{"compound": "Bi12HfO20", "space_group": "I23", "method": "PBEsol", "atomic volume [A^3/atom]": 16.0}
{"compound": "AmO2", "space_group": "I41/amd", "method": "r2SCAN", "atomic volume [A^3/atom]": 17.0, "experiment": "AmO2 (Fm-3m): volume 12.95 Å³/atom (diffraction)"}
{"compound": "Sc₄AsTeSe₃", "space_group": "P1", "system": "ordered P1 structure", "method": "PET-OMAD-S (machine-learned potential)", "atomic volume [A^3/atom]": 22.6}
{"compound": "intermetallic NbAg₃", "space_group": "P4/nmm", "system": "-0.5% uniaxial deformation along [001]", "method": "LDA", "atomic volume [A^3/atom]": 16.3}